Computed values

| Formula | Symmetry | System | Method | V/N [A^3/atom] | experiment |
|---|---|---|---|---|---|
| orthorhombic ordered Hg0.75Zn0.25S0.25Te0.25Se0.5 | Amm2 | - | PBEsol | 28 | - |
| tetragonal Mg4ScSe5 | I4/mmm | - | PBEsol | 20 | - |
| rhombohedral Co3AgPd2Sb6 | R-3 | - | PBEsol | 18 | - |
| rhombohedral MgSc2HfO6 | R3 | - | r2SCAN | 12 | - |
| RhCo2Pt2Al5 | P4/mmm | - | TM | 13 | - |
| trigonal Eu2H3I | P-3m1 | - | r2SCAN | 18 | - |
| Pt2Ni3Al5 | C2/m | - | PET-OMAD-S (machine-learned potential) | 13 | - |
| Si7Ge2Sn5 | R3m | at 4 GPa | PBEsol | 24 | - |
| trigonal ordered In0.25Ga0.75Sb0.5As0.5 | P3m1 | uniaxially strained by +2.4% along [1-100] | PBEsol | 27 | - |
| tetragonal Ta2Nb5 | I4/mmm | under biaxial strain of +2% in the (001) plane | r2SCAN | 18 | - |
| tetragonal FeRh4AuGa2 | P4/mmm | under biaxial strain of -1.5% in the (001) plane | LDA | 13 | - |
| hcp elemental gallium | - | - | MACE-MPA-0 (machine-learned potential) | 19 | Ga (Cmcm): volume 18.63 Å³/atom (220 K, diffraction) |